Calculated properties

[HSE06] tetragonal CaMnF4 (I41/a): calculated direct gap Eg^dir = 6.09 eV
[HSE06] hexagonal SrSn3O4 (P-62c): calculated direct gap Eg^dir = 2.39 eV, density = 5.78 g/cc, E_compound − E_competing phases = 81 meV per atom
[HSE06] triclinic Ca2Hf5O12 (P1), without spin polarization: calculated direct gap Eg^dir = 6.32 eV, density = 8.16 g/cc
[HSE06] orthorhombic CsDySb2Te5 (Pnma) (remark: 4f levels left out): calculated direct gap Eg^dir = 1.32 eV
[HSE06] rhombohedral NaLiYScSeS3 (R3m): calculated direct gap Eg^dir = 3.26 eV
[r2SCANh] rhombohedral LaAuO2 (R-3m): calculated direct gap Eg^dir = 3.64 eV, bandgap calculated with spin–orbit coupling (SOC) = 3.29 eV, density = 7.90 g/cc, E_compound − E_competing phases = 52 meV per atom
[HSE06] monoclinic AgCu2Sc3Se6 (C2/m): calculated direct gap Eg^dir = 1.88 eV
[HSE06] cubic thorium(IV) phosphide (I-43d): calculated direct gap Eg^dir = 0.79 eV, bandgap calculated with spin–orbit coupling (SOC) = 0.55 eV; vs measured: band gap 0.44 eV (experimental value quoted from Schoenes et al.)
[HSE06] monoclinic Cd2AsP (P21/c): calculated direct gap Eg^dir = 1.09 eV
[HSE06] BeSiO3 (Ibam): calculated direct gap Eg^dir = 7.73 eV
[HSE06] tetragonal TlAgS2 (I-42d): calculated direct gap Eg^dir = 0.39 eV
[HSE06] ZnBeSe2 (I-42d): calculated direct gap Eg^dir = 3.58 eV, bandgap calculated with spin–orbit coupling (SOC) = 3.44 eV
[HSE06] monoclinic Ba3Al2ThO8 (P21): calculated direct gap Eg^dir = 5.83 eV
[HSE06] orthorhombic Al3ReO8 (Cmmm): calculated direct gap Eg^dir = 2.16 eV, bandgap calculated with spin–orbit coupling (SOC) = 2.06 eV
[HSE06] rhombohedral WSiP3 (R3m): calculated direct gap Eg^dir = 0.92 eV
[HSE06] TlSbSe2 (P21/m): calculated direct gap Eg^dir = 1.02 eV, bandgap calculated with spin–orbit coupling (SOC) = 0.88 eV; vs measured: TlSbSe2 (monoclinic, P21): band gap 0.82 eV (single crystal)
[r2SCAN+U] orthorhombic chromium dioxide (Cmcm): calculated direct gap Eg^dir = 0.49 eV
[r2SCANh] monoclinic MgCdSb2 (P21/c): calculated direct gap Eg^dir = 1.44 eV, density = 5.48 g/cc, E_compound − E_competing phases = 32 meV per atom
[HSE06] cubic zinc hexafluorogermanate (Fm-3m): calculated direct gap Eg^dir = 6.90 eV, bandgap calculated with spin–orbit coupling (SOC) = 6.89 eV
[r2SCAN] orthorhombic Tl2CuBrCl2 (Cmmm): calculated direct gap Eg^dir = 0.99 eV
[HSE06] triclinic Hg4As3P5 (P1): calculated direct gap Eg^dir = 0.96 eV
[r2SCAN] tetragonal SiSeS (I-42d): calculated direct gap Eg^dir = 2.98 eV
[HSE06] KCuO2 (Pmmm): calculated direct gap Eg^dir = 3.01 eV, density = 3.90 g/cc, E_compound − E_competing phases = 63 meV per atom
[HSE06] SrCaTa3NbSi8O28 (P1): calculated direct gap Eg^dir = 5.15 eV
[HSE06] monoclinic (OF2)(PF5) (Pm): calculated direct gap Eg^dir = 6.26 eV
[HSE06] delafossite CuRhO2 (R-3m): calculated direct gap Eg^dir = 3.01 eV
[HSE06] monoclinic CaAlGeN3 (Cc): calculated direct gap Eg^dir = 4.68 eV, bandgap calculated with spin–orbit coupling (SOC) = 4.68 eV
[r2SCAN] CuAu-ordered GaAlN2: calculated direct gap Eg^dir = 3.37 eV
[HSE06] hexagonal potassium hexafluoronickelate(IV) (P63mc): calculated direct gap Eg^dir = 4.62 eV
[HSE06] La4Sn3GeO14 (R-3m): calculated direct gap Eg^dir = 4.29 eV
[HSE06] orthorhombic neodymium orthoborate (remark: 4f levels left out): calculated direct gap Eg^dir = 6.39 eV
[HSE06] orthorhombic CsSrAsSe4 (P212121): calculated direct gap Eg^dir = 1.84 eV